Simulation summary

We ran PBEsol on the (11-20) surface plane of Sn2CuAu [P312, #149] (3.7 Å slab) and found that its work function is 4.43 eV.
We ran PBEsol on the (001) surface plane of osbornite (TiN) (6.3 Å slab) and found that its work function is 2.96 eV. In experiments on TiN (Fm-3m), the work function is 4.5 eV (approximate value).
When the (11-20) surface plane of SnVH [P-6m2, #187] (6.5 Å slab) is calculated with revPBE, the work function is 3.78 eV.
We ran r2SCAN+SOC on the (11-20) surface of WC-type TaC [P-6m2] (7.6 Å film) and found that its work function is 4.03 eV. Experimentally, TaC (Fm-3m) has a work function of 3.7 eV (approximate, in vacuum).
When a film, in (100) orientation, of PdSi (thickness ≈ 11 Å, Ge substituted for the outermost Si) is calculated with PBE, the work function is 4.66 eV.
We ran PBEsol on the (100) surface of InBi [P4/nmm] (14.7 Å film) and found that its work function is 4.14 eV.
We ran PBE+D3(BJ) on a sheet of TaAsCl [R3m] (2 layers) (remark: doubtful) and found that its work function is 4.95 eV.
When a sheet of NbSe2 [P63/mmc] (1 layer) is calculated with rVV10, the work function is 5.61 eV. In the lab, NbSe2 (P63/mmc) shows a work function of 5.9 eV.